First-principles data

Crystal	Symmetry	Case	measured	Theory	Remark	Result
B2NP	P3m1	-	-	r2SCAN	-	hole mass (harmonic mean over directions) 0.309 m_e
Mo3WO12	Pm	-	-	vdW-DF-C09	doubtful: it includes the strain energy of another functional's geometry	formation energy -2.1 eV per atom
AgZnN	P63/mmc	-	-	PBEsol	-	lattice constant a 3.359 Å; lattice constant c 8.087 Å; density 7.871 g/cm³; mean distance to the nearest neighbour 2.227 Å
rock-salt TiN	Fm-3m	-4.5% biaxial strain in the (001) plane	unstrained TiN (Fm-3m): volume 9.49 Å³/atom (diffraction)	PET-OMAD-S (machine-learned potential)	-	volume 9 Å³ per atom
NbZrCN	P4/mmm	-	-	r2SCAN	-	volume 12 Å³ per atom
V5GeSi2	I4/mcm	-	-	PBE	-	lattice constant a 6.232 Å; lattice constant c 11.12 Å
ScInBN3	Cm	-	-	PBEsol	-	density 5.187 g/cm³; mean distance to the nearest neighbour 1.770 Å; lattice constant a 10.55 Å; lattice constant b 3.124 Å; lattice constant c 4.561 Å; β of the conventional cell 115.1 °
Hg2GeSe4	Ama2	-	Hg2GeSe4 (I-4): optical gap 1.17 eV (at an unstated temperature, by diffuse reflectance)	LDA	-	calculated band gap 0.0 eV